Simulation summary

orthorhombic NbAu (space group Pnma, #62) / DFT (PBEsol) / bulk modulus 199 GPa
tetragonal Nb4VCu5 (space group P4/mmm, #123) / SevenNet-l3i5 (machine-learned potential) / lowest optical phonon at the zone centre (negative if imaginary) 55.42 cm⁻¹
Ca8Co (space group Fm-3m), +1.5% uniaxial strain along [110] / DFT (PBEsol) / volume 36.6 Å³/atom
beta-chromium orthophosphate (space group Cmcm, #63), spins antiparallel between neighbouring (001) planes / optB88-vdW / net moment 0.00 μB/atom
trigonal CScMo (space group P3m1, #156) / DFT (PBEsol) / density of states within about 0.2 eV of the Fermi level 0.670 states/eV per atom
tetragonal Ta4C5 (space group I4/m, #87) / DFT (PBEsol) / volume 11.8 Å³/atom
rhombohedral InGa2BAs4 (space group R3m, #160) / DFT (r2SCAN) / energy of formation -0.14 eV/atom
C23H25NO4 (space group P-1), at 2 GPa / optB88-vdW / volume 8.2 Å³/atom; vs experiment: C23H25NO4 (P-1) at ambient pressure: volume 9.66 Å³/atom (173 K, diffraction)
monoclinic InYSe2 (space group C2/c, #15) / DFT (PBEsol) (remark: doubtful: it relaxed to a cell whose proportions differ from the given one's by over 8%) / energy of formation -1.09 eV/atom
rhombohedral Li3NbS3Se (space group R3m, #160) / PET-OMat-S (machine-learned potential) / volume 29.0 Å³/atom
monoclinic Mn2Pd3Ni (space group C2/m, #12), uniaxial strain ε = -1.6% along [010] / AM05 / density of states within about 0.2 eV of the Fermi level 0.690 states/eV per atom / spin polarisation near the Fermi level -30.57 % / largest spin moment on one atom 3.927 μB
trigonal RbCrTeO6 (space group P312, #149) / DFT (PBEsol) (remark: doubtful) / mean electron mass 4.52 m_e